DFT results

| compound | space group | system | theory | remark | result | measured |
|---|---|---|---|---|---|---|
| CoNi2CuAl4 | Pmmm | - | optB88-vdW | - | volume 12.2 Å³ per atom | - |
| AgAlOS3Zn2 | No. 8 | - | r2SCAN+D4 | - | electron effective mass 0.23 electron masses | - |
| AlB2-type vanadium diboride | - | ε_[0001] = -1.5%, uniaxial | PBEsol+DMFT | - | largest lasting moment of a d shell in the paramagnet 0.114 μB; largest instantaneous moment of a d shell 1.757 μB; mass enhancement of the quasiparticles 1.185 | - |
| monoclinic aluminium niobate | - | - | DFT (PBEsol) | - | lowest optical phonon at the zone centre (negative if imaginary) 120.2 cm⁻¹; mean lattice thermal conductivity at 300 K 15.96 W/(m K); mean lattice thermal conductivity at 300 K with a single isotope of each element 15.97 W/(m K) | thermal conductivity = 2 W/(m K) (polycrystal, 90.6% dense, 298 K, laser flash with DSC heat capacity) |
| AgAuMgTi | No. 216 | - | DFT (PBEsol) | without LO-TO splitting | highest zone-center phonon 264 cm⁻¹ | - |
| Ag6Au2SeTe3 | No. 146 | - | PET-OMat-S (machine-learned potential) | - | transverse speed of sound in a polycrystal 0.922 km/s; elastic Debye temperature 106.1 K | - |
| MgAg2SiSe4 | I-42m | +3% uniaxial strain along [001], other dimensions held | r2SCAN+SOC | - | calculated smallest direct gap 1.161 eV | - |
| AuBiOSe | No. 67 | - | OFR2 | - | density of states within about 0.2 eV of the Fermi level 0.027 states/eV per atom | - |
| BaTe2Y | No. 166 | - | DFT (r2SCAN) | - | resistivity times mean free path, ρλ (in the basal plane) 21.08 10⁻¹⁶ Ω m²; resistivity times mean free path, ρλ (along c) 26.67 10⁻¹⁶ Ω m² | - |
| MoZr4 | No. 87 | - | hybrid DFT (HSE06) | - | density of states within about 0.2 eV of the Fermi level 0.950 states/eV per atom | - |
| MgS4Zn3 | No. 115 | - | r2SCAN+D3(BJ) | - | mean electronic relative permittivity 4.958; long-wavelength refractive index (mean over directions) 2.227; birefringence (extraordinary less ordinary index) -0.027 | - |
| Ba2LaLuP4Pd4 | No. 12 | - | DFT (PBEsol) | - | bulk modulus 94 GPa | - |